{"compound": "ZnSr2O3", "space_group": "#132", "method": "DFT (r2SCAN)", "density [g/cm³]": 4.71, "cohesive energy [eV/atom]": 4.45}
{"compound": "CrBaS2", "space_group": "#129", "method": "r2SCANh", "largest atomic moment [μB]": 3.34, "magnetisation [T]": 0.00, "lead of parallel spins over the best other order [meV per magnetic atom]": -3}
{"compound": "B2 AlNi", "space_group": "#221", "method": "DFT (r2SCAN)", "shear modulus [GPa]": 84, "Young's modulus [GPa]": 219, "measured": "shear modulus 70 GPa (single crystal, aggregate average of measured single-crystal constants), Young's modulus 190 GPa"}
{"compound": "LiF", "space_group": "#194", "system": "partner: Li(001)", "method": "DFT (PBEsol)", "work of adhesion to Li(001) by PBEsol [J/m²]": 0.21, "wetting ratio with Li(001) by PBEsol": 0.21, "energy of the interface with Li(001) by PBEsol [J/m²]": 0.57}